Calculated properties

When Li7N2Br (space group R-3m) (start: r²SCAN) is calculated with G0W0@r2SCAN, the lowest direct QP gap from one-shot GW starting from r2SCAN is 2.99 eV and the difference between the direct and fundamental band gaps (G0W0 from r2SCAN) is 0.06 eV.

When AgRhP2S6 (space group P-31c) (start: r²SCAN) is calculated with G0W0@r2SCAN, the lowest direct QP gap from one-shot GW starting from r2SCAN is 1.70 eV and the difference between the direct and fundamental band gaps (G0W0 from r2SCAN) is 0.04 eV.

When the lithium cadmium oxide Li2Cd2O3 (space group C2/m) is calculated with G0W0@r2SCAN, the lowest direct QP gap from one-shot GW starting from r2SCAN is 2.10 eV and the difference between the direct and fundamental band gaps (G0W0 from r2SCAN) is 0.19 eV.

When the strontium gallium niobium oxide Sr2GaNbO6 (space group I4/m) is calculated with G0W0@r2SCAN, the lowest direct QP gap from one-shot GW starting from r2SCAN is 5.42 eV and the difference between the direct and fundamental band gaps (G0W0 from r2SCAN) is 0.00 eV. Experimentally, it has a band gap of 3.8 eV (powder, diffuse reflectance).

When the cesium scandium selenide CsScSe2 (space group R-3m) is calculated with G0W0@r2SCAN, the lowest direct QP gap from one-shot GW starting from r2SCAN is 3.61 eV and the difference between the direct and fundamental band gaps (G0W0 from r2SCAN) is 0.76 eV.

When ZnAl2O4 spinel is calculated with G0W0@r2SCAN, the lowest direct QP gap from one-shot GW starting from r2SCAN is 7.23 eV and the difference between the direct and fundamental band gaps (G0W0 from r2SCAN) is 0.02 eV.

When the lithium tin nitride LiSnN (space group P6_3mc) (start: r²SCAN) is calculated with G0W0@r2SCAN, the lowest direct QP gap from one-shot GW starting from r2SCAN is 2.58 eV and the difference between the direct and fundamental band gaps (G0W0 from r2SCAN) is 0.84 eV.

When CsTbSiS4 (space group P212121) is calculated with G0W0@r2SCAN (remark: 4f levels left out), the lowest direct QP gap from one-shot GW starting from r2SCAN is 4.73 eV and the difference between the direct and fundamental band gaps (G0W0 from r2SCAN) is 0.02 eV.

We ran G0W0@r2SCAN on the palladium gallium sulfide PdGa2S4 (space group I4/m) (start: r²SCAN) and found that its lowest direct QP gap from one-shot GW starting from r2SCAN is 3.08 eV and its difference between the direct and fundamental band gaps (G0W0 from r2SCAN) is 0.09 eV.

When RbYMg2Se4 (space group R-3m) is calculated with G0W0@r2SCAN, the lowest direct QP gap from one-shot GW starting from r2SCAN is 4.06 eV and the difference between the direct and fundamental band gaps (G0W0 from r2SCAN) is 0.17 eV.

When LiVN2 (space group Pna21) (start: r²SCAN) is calculated with G0W0@r2SCAN, the lowest direct QP gap from one-shot GW starting from r2SCAN is 2.65 eV and the difference between the direct and fundamental band gaps (G0W0 from r2SCAN) is 0.39 eV.

When baddeleyite-type NbON (space group P21/c) is calculated with G0W0@r2SCAN, the lowest direct QP gap from one-shot GW starting from r2SCAN is 2.65 eV and the difference between the direct and fundamental band gaps (G0W0 from r2SCAN) is 0.17 eV. When NbON (P21/c) is measured, the band gap is 2.1 eV (film).

When defect chalcopyrite CdIn2Se4 is calculated with G0W0@r2SCAN, the lowest direct QP gap from one-shot GW starting from r2SCAN is 2.12 eV and the difference between the direct and fundamental band gaps (G0W0 from r2SCAN) is 0.00 eV. In experiments on CdIn2Se4 (I-4), the smallest direct gap is 1.49 eV (β, absorption edge).

We ran G0W0@r2SCAN on half-Heusler TiCoSb (space group F-43m) (start: r²SCAN) and found that its lowest direct QP gap from one-shot GW starting from r2SCAN is 1.90 eV and its difference between the direct and fundamental band gaps (G0W0 from r2SCAN) is 0.58 eV.

When α-RuP4 (start: r²SCAN) is calculated with G0W0@r2SCAN, the lowest direct QP gap from one-shot GW starting from r2SCAN is 1.38 eV and the difference between the direct and fundamental band gaps (G0W0 from r2SCAN) is 0.11 eV. In the lab, RuP4 (P21/c) shows a band gap of 0.38 eV (r, CdP4 type, powder, 300 to 500 K, thermal gap, twice the resistivity activation energy, resistivity vs temperature).

When the rubidium lead oxide Rb2PbO3 (space group Cmc2_1) (start: r²SCAN) is calculated with G0W0@r2SCAN, the lowest direct QP gap from one-shot GW starting from r2SCAN is 3.35 eV and the difference between the direct and fundamental band gaps (G0W0 from r2SCAN) is 0.02 eV.

We ran G0W0@r2SCAN on intermetallic TaRhSn (space group F-43m) (start: r²SCAN) and found that its lowest direct QP gap from one-shot GW starting from r2SCAN is 1.81 eV and its difference between the direct and fundamental band gaps (G0W0 from r2SCAN) is 0.48 eV.

We ran G0W0@r2SCAN on orthorhombic Li2NiO2 (start: r²SCAN) and found that its lowest direct QP gap from one-shot GW starting from r2SCAN is 3.16 eV and its difference between the direct and fundamental band gaps (G0W0 from r2SCAN) is 0.25 eV.

When 2H-AlP (start: r²SCAN) is calculated with G0W0@r2SCAN, the lowest direct QP gap from one-shot GW starting from r2SCAN is 3.60 eV and the difference between the direct and fundamental band gaps (G0W0 from r2SCAN) is 0.56 eV. Experimentally, AlP (zincblende, F-43m) has a smallest direct gap of 3.63 eV (4 K, optical).

We ran G0W0@r2SCAN on the calcium beryllium nitride CaBe2N2 (space group I4/mcm) and found that its lowest direct QP gap from one-shot GW starting from r2SCAN is 4.47 eV and its difference between the direct and fundamental band gaps (G0W0 from r2SCAN) is 0.11 eV.

When KF (space group Fm-3m) (start: r²SCAN) is calculated with G0W0@r2SCAN, the lowest direct QP gap from one-shot GW starting from r2SCAN is 10.78 eV and the difference between the direct and fundamental band gaps (G0W0 from r2SCAN) is 0.00 eV. Experiment gives it a band gap of 10.7 eV (rocksalt).

When the silver titanium bromide Ag2TiBr6 (space group R3) is calculated with G0W0@r2SCAN, the lowest direct QP gap from one-shot GW starting from r2SCAN is 1.94 eV and the difference between the direct and fundamental band gaps (G0W0 from r2SCAN) is 0.00 eV.

When the lithium titanium oxide Li2TiO3 (space group Fddd) is calculated with G0W0@r2SCAN, the lowest direct QP gap from one-shot GW starting from r2SCAN is 5.21 eV and the difference between the direct and fundamental band gaps (G0W0 from r2SCAN) is 0.00 eV.

We ran G0W0@r2SCAN on ErAgP2Se6 (space group P-31c) (remark: 4f levels left out) and found that its lowest direct QP gap from one-shot GW starting from r2SCAN is 2.90 eV and its difference between the direct and fundamental band gaps (G0W0 from r2SCAN) is 0.12 eV.